Calculated properties

We ran MS-B86bl on W2Ru5Ni (space group Amm2) and found that its N(E) within ~0.2 eV of E_F is 0.625 states/eV per atom.
When In4AuPd7 (space group P-6m2, no. 187) is calculated with AM05, the calculated electronic band gap is 0.00 eV.
When LaPdGa (space group P-6m2) is calculated with SCAN+rVV10, the cell volume per atom is 22.5 Å³ per atom.
When LiAlSiGeO6 (space group P2) is calculated with DFT-HSE06, the calculated electronic band gap is 6.29 eV.
Experiment gives unstrained FeCo2Si (L2_1, Fm-3m) a saturation moment per atom of 1.5 μB (5 K, bulk, prepared at 1000 C). When L21 FeCo2Si (+3% uniaxial strain along [111]) is calculated with MGGAC, the net magnetic moment μ is 1.50 μ_B/atom.
When Ni2CoWSi5 (space group Imm2, no. 44) is calculated with SOGGA11, the N(E) within ~0.2 eV of E_F is 0.621 states/eV per atom.
When K2Cu (space group P6/mmm) is calculated with DFT-HSE06, the calculated electronic band gap is 0.00 eV.
When Cu3BiS4 (space group P-43m) is calculated with DFT-r2SCAN, the a-axis lattice constant is 5.449 angstrom, the density is 5.417 g/cm^3 and the mean nearest-neighbour (NN) spacing is 2.330 angstrom.
In experiments on Zr3O (R-3c), the volume is 17.83 Å³/atom (diffraction). We ran PET-MAD-S 1.6 (machine-learned potential) on Zr3O (space group P6322, no. 182) and found that its cell volume per atom is 18.0 Å³ per atom.
When scandium oxyiodide (space group C2/m, no. 12) is calculated with PET-MAD-S 1.6+D3(BJ) (machine-learned potential), the cell volume per atom is 22.1 Å³ per atom.
We ran DFT-r2SCAN on GaNiMgO4 (space group Imma, no. 74) (+0.5% biaxial strain in the (100) plane) and found that its N(E) within ~0.4 eV of E_F is 0.138 states/eV per atom, its spin polarisation near the Fermi level is 99.46 %, its largest on-site spin moment is 0.910 μB, its E_strained − E_unstrained is 0.486 meV/atom and its average in-plane normal stress (+ tensile, − compressive) is 1.834 GPa.
We ran DFT-HSE06 on PuB12 (space group Fm-3m) (+1% uniaxial strain along [001]) and found that its net magnetic moment μ is 0.36 μ_B/atom.